Computed values

Calculations on monoclinic Ge2 Mo1 O6 (C2/c) with r2SCAN+U yield a shear modulus of 50.1 GPa, a Young's modulus of 125 GPa, a Poisson ratio of 0.24, a density of 4.70 g/cm³, a hydrostatic bulk modulus of 79.5 GPa and a universal anisotropy index of 0.78.

With r²SCAN, we obtain for monoclinic Ca2 Ga6 Ir1 (C2/m) an absorption of a small sphere in water (400 to 700 nm) of 13 μm²/μm³ and an absorption of a small sphere in water (700 to 1350 nm) of 3.7 μm²/μm³.

Calculations on trigonal In3 O2 Sr9 (P-3m1) with r²SCAN yield a density of 4.37 g/cm³.

With r²SCAN, we obtain for rhombohedral I6 K2 O18 Zr1 (R-3) a nearest neighbours (I–O) of 1.81 Å, a nearest neighbours (Zr–O) of 2.08 Å and a nearest neighbours (K–O) of 2.88 Å.

Calculations on monoclinic Cu2 Hf1 S2 Se1 (C2/m) with r²SCAN yield a mean electron mass of 0.69 m_e.

Calculations on monoclinic Ca6 Cu2 Rh1 (P21/c) with r²SCAN yield a volume of 29.6 Å³/atom.

With r²SCAN, we obtain for orthorhombic Al1 La2 Rh2 (Immm) an elastic constant (C44) of 11.5 GPa, an elastic constant (C55) of 10.8 GPa and an elastic constant (C66) of 20.3 GPa.

Calculations on orthorhombic In5 Ir3 La2 (Cmc21) with r²SCAN yield an electrons per atom (filled shells, La 5d) of 2.2, a band centre from the Fermi level (filled shells, La 5d) of -2.69 eV, an electrons per atom (filled shells, La 4f) of 0.2, a band centre from the Fermi level (filled shells, La 4f) of -1.70 eV, an electrons per atom (filled shells, Ir 5d) of 8.1 and a band centre from the Fermi level (filled shells, Ir 5d) of -2.24 eV.

Calculations on orthorhombic CrCmO3 (Pnma) with r2SCAN+U yield an electrons per atom (filled shells, O 2p) of 4.9 and a band centre from the valence band top (filled shells, O 2p) of -3.35 eV.

With r2SCAN shifted to the HSE06 gap, we obtain for tetragonal K1 Li1 S1 (P4/nmm) a refractive index at 589 nm (across c) of 1.94 and a refractive index at 589 nm (along c) of 1.96.

Calculations on tetragonal In1 Li1 S4 Zn2 (I-42m) with r2SCAN shifted to the HSE06 gap yield a refractive index at long wavelengths of 2.24, an electronic permittivity of 5.02, a refractive index at 589 nm of 2.34, a birefringence at long wavelengths of 0.003, a birefringence at 589 nm of 0.003 and a Abbe number of 16.

Calculations on Cs2RbPtO2 (Pnnm) with r2SCAN+rVV10 yield a hole mass (along a) of 5.1 m_e, a hole mass (along c) of 6.9 m_e and a hole mass (along b) of 15 m_e.

With r2SCAN+rVV10, we obtain for rhombohedral Se1 Y3 (R-3m) a net moment of 0.00 μB/atom.

With r²SCAN, we obtain for BaAg2Nb2O7 (Imm2) a gap slope with pressure of 9.6 meV/GPa, a calculated gap slope with log volume of -1.11 eV, a calculated least direct gap slope with log volume of -1.11 eV and a hydrostatic bulk modulus of 115 GPa.

Calculations on orthorhombic Se5 Th2 (Pbcn) with r2SCAN shifted to the HSE06 gap yield a refractive index at 589 nm (along a) of 1.66, a refractive index at 589 nm (along b) of 3.38 and a refractive index at 589 nm (along c) of 1.65.

With r2SCAN+rVV10, we obtain for BiIn2S4 (P4/nnc) an electron density of states mass of 1.3 m_e, an effective density of conduction states at 300 K of 3.7e+19 per cm³, a distance to the next conduction band of 0.04 eV, a hole mass of 2.2 m_e, a hole density of states mass of 3.6 m_e and an effective density of valence states at 300 K of 1.7e+20 per cm³.

With r²SCAN, we obtain for hexagonal B2 Dy1 Ru3 (P6/mmm) a resistivity times mean free path along worst axis of 12.9 ×10⁻¹⁶ Ω m².

With r²SCAN, we obtain for tetragonal MnPt (platinum manganese) (P4/mmm) a resistivity times mean free path along worst axis of 51.4 ×10⁻¹⁶ Ω m².

With r²SCAN, we obtain for rhombohedral In1 Se2 Ti1 (R-3m) a nearest neighbours (Ti–Se) of 2.55 Å and a nearest neighbours (In–Se) of 3.03 Å.

With r²SCAN, we obtain for Sc5Ga3 (P63/mcm) an energy of formation of -0.59 eV/atom. In the lab, it shows a formation enthalpy of -475.2 kJ/mol (powder, 298 K, direct synthesis calorimetry).

With r²SCAN, we obtain for Ba2NpTiO6 (Fm-3m) a volume of 14.8 Å³/atom.

With r²SCAN, we obtain for cubic Ir1 Sn1 Zr6 (Pm-3) an electrons per atom (filled shells, Zr 4d) of 3.1, a band centre from the Fermi level (filled shells, Zr 4d) of -1.44 eV, an electrons per atom (filled shells, Ir 5d) of 7.9, a band centre from the Fermi level (filled shells, Ir 5d) of -2.50 eV, an electrons per atom (filled shells, Sn 5s) of 1.3 and a band centre from the Fermi level (filled shells, Sn 5s) of -8.18 eV.

With r2SCAN+rVV10, we obtain for monoclinic Cs4 S3 Zn1 (P21/c) an energy of formation of -1.28 eV/atom.

With r²SCAN, we obtain for tetragonal In1 Sr3 (P4/mmm) a net moment of 0.06 μB/atom.

With HSE06, we obtain for C14H11N3S2 (P-1) a calculated band gap of 1.72 eV.

Calculations on monoclinic Au1 Bi3 S5 (C2/m) with r2SCAN+rVV10 yield a bulk over shear modulus of 3.12, a longitudinal sound speed of 3.06 km/s, a transverse sound speed of 1.45 km/s, a mean sound speed of 1.63 km/s, a Debye temperature of 166 K and a minimum lattice thermal conductivity of 0.39 W/(m K).

Calculations on CaAg2InF8 (P2/m) with HSE06 yield a calculated least direct gap of 0.44 eV.

With r²SCAN, we obtain for CaCoGa4 (Pmma) a nearest neighbours (Co–Ga) of 2.28 Å and a nearest neighbours (Ca–Co) of 2.94 Å.

Calculations on orthorhombic Be1 K1 Mn1 S3 (Cmcm) with r²SCAN yield a volume of 20.4 Å³/atom.

With r2SCAN+rVV10, we obtain for K3Sc2SbTe6 (C2/m) a hole mass (along a) of 0.62 m_e, a hole mass (along b) of 0.74 m_e and a hole mass (normal to the ab plane) of 14 m_e.

Calculations on trigonal As1 Mn1 O6 Rh1 (P-31c) with r2SCAN+U yield a nearest neighbours (As–O) of 1.84 Å, a nearest neighbours (Rh–O) of 1.96 Å and a nearest neighbours (Mn–O) of 2.10 Å.

Calculations on monoclinic F7 Hf1 Y1 (P21) with r²SCAN yield a nearest neighbours (Hf–F) of 2.00 Å and a nearest neighbours (Y–F) of 2.17 Å.